Simulation summary

AgHg4 (space group Im-3m) / r2SCAN / E_f 0.07 eV atom⁻¹
TiP-type HfAs (space group P63/mmc) / isotropic Eliashberg theory in PBEsol / isotropic Eliashberg T_c 0.0 K
Tm2CuNiO6 (space group R3) / r2SCAN / E_f -2.39 eV atom⁻¹
K₂LiGaF₆ (space group P4/mmm, tetragonal) / HSE06 / calculated minimum vertical gap between the valence and conduction bands 7.47 eV
Sr2CrOsO6 (space group R-3) / HSE06 / calculated minimum vertical gap between the valence and conduction bands 2.90 eV
Mg₂NCl (space group R-3m, rhombohedral) / PBE / calculated E_g 2.25 eV
YRu₂Si₂ (space group I4/mmm, tetragonal) / r²SCAN+rVV10 / E_f -0.97 eV atom⁻¹
LiPt2In4 (space group P4/mmm) / PBEsol / intrinsic resistivity at 300 K 7.2 μΩ cm
LaICl₂ (space group P2₁/m, monoclinic) / DD-r²SCANH with spin-orbit coupling / E_g^dir − E_g (DD-r2SCANH) 0.00 eV
ScOI (space group Pmmn, orthorhombic) / r2SCAN / energy separation to the next band at the valence band maximum 0.07 eV / minimum energy spacing between the highest and second-highest valence bands near the band edge 0.00 eV
Y₄N₂S₃ (space group C2/m, monoclinic) / Boltzmann equation in r²SCAN / fractional contribution of intermode tunnelling to κ_ph at room temperature from the phonon Boltzmann equation in r2SCAN 1 % / average lattice thermal conductivity at room temperature (r2SCAN) 9.3 W/(m·K) / κ_L,max/κ_L,min at room temperature (r2SCAN, BTE) 2.10 / r2SCAN BTE phonon thermal conductivity κ_ph in the direction of poorest heat conduction at room temperature 6.59 W/(m·K) / mean relative phonon linewidth at room temperature (BTE, r2SCAN) 1.0 %
L12 ThIn₃ / phonons alone in r²SCAN, at 300 K / electron mean free path λ at room temperature (r2SCAN) 12.5 nm
1T'''-MoS2 (space group P31m) / r²SCAN+D4 with independent particles and r²SCAN+D4's gap / independent-particle electronic dielectric constant 20.46 / spread of the absorption onset energy E_onset between polarisations 0.38 eV; vs measured: MoS2 (2H, P63/mmc): electronic permittivity = 15.2 (in the basal plane, infrared reflectivity)
scheelite-type YVO₄ / r2SCAN (remark: without LO-TO splitting) / highest-frequency Γ mode without LO–TO splitting 847 cm-1; vs measured: highest zone-centre phonon = 828 cm⁻¹ (Raman scattering)
NaAlSeS (space group C2/c, monoclinic) / DD-r²SCANH with spin-orbit coupling / calculated E_g 4.72 eV
HfN (space group P6₃/mmc, hexagonal) / r²SCAN+rVV10 / volume per atom 12.0 Å³ per atom; vs measured: HfN (Fm-3m): volume = 11.53 Å³/atom (diffraction)
NaTh₂N₃ (space group Immm, orthorhombic) / r²SCAN+rVV10 / volume per atom 16.9 Å³ per atom
NaAuF₄ (space group P4/mbm, tetragonal), element: Na / PBEsol, harmonic / PBEsol rms displacement of Na along one axis at 298 K 0.158 Å
LiSrHg₂ (space group Fm-3m, cubic) / r2SCAN / volume per atom 26.2 Å³ per atom
Rb₂O₂ (space group Immm, orthorhombic) / the Bethe-Salpeter equation (on r²SCAN's bands) / total oscillator strength per unit volume of the lowest-energy bright exciton 0.26 per nm³ / singlet–triplet energy gap ΔE_ST 934.8 meV / lowest bright exciton oscillator strength for optimally polarised light 0.8 per nm³ / BSE binding energy of the lowest singlet exciton 1.471 eV / energy offset ΔE of the lowest optically bright exciton from the lowest singlet state 168 meV / energy of the first non-dark singlet exciton relative to the lowest singlet 0.000 meV
Tl2SrI4 (space group I4/mmm) / r²SCAN+rVV10 (remark: without LO-TO splitting) / highest-frequency Γ mode without LO–TO splitting 94 cm-1
Li3V2(PO4)3 (space group R-3) / derived from harmonic phonons (r²SCAN+U, with PBEsol+U's Born charges) / volumetric specific heat at 298 K from r2SCAN+U harmonic phonons 2.39 MJ/(m³·K)
LiIrAl₂ (space group Fm-3m, cubic) / linear response in PBEsol / total EPC strength 0.44
MgZn₂P₂ (space group P-3m1, trigonal) / r2SCAN (remark: without LO-TO splitting) / highest-frequency Γ mode without LO–TO splitting 302 cm-1
Mg₄Ir₇As₆ (space group Im-3m, cubic) / r2SCAN / total magnetic moment per atom 0.00 μB per atom
PbGe4S5 (space group Amm2) / vdW-DF3-opt2 / mass per unit volume 4.94 g/cm³
Cs₃Ga₃As₄O₁₂ (space group P-43m, cubic) / r²SCAN+rVV10 / mass per unit volume 3.72 g/cm³ / signed distance to the hull of all other phases (positive above) 15 meV per atom / atomisation energy per atom 4.43 eV atom⁻¹
LiYF₄ (space group P4/nbm, tetragonal) / r²SCAN, at 0 K, by one route / spontaneous electric polarisation (P_s) 0.0 μC cm⁻²
BaCa₃Pd (space group Pm-3m, cubic) / r²SCAN, from the optical spectrum / free-carrier plasma frequency ω_p 2.79 eV
Li2Pt2H3 (space group Cmmm) / r2SCAN / mass per unit volume 10.56 g/cm³ / signed distance to the hull of all other phases (positive above) 31 meV per atom / atomisation energy per atom 3.53 eV atom⁻¹ / density of states at the Fermi level 0.16 per eV per atom
Pb₃HfSiS₇ (space group P6₃, hexagonal) / r²SCAN+rVV10 / total magnetic moment per atom 0.00 μB per atom
MgSnGeTe₃ (space group P3m1, trigonal) / r²SCAN+rVV10 / volume per atom 28.2 Å³ per atom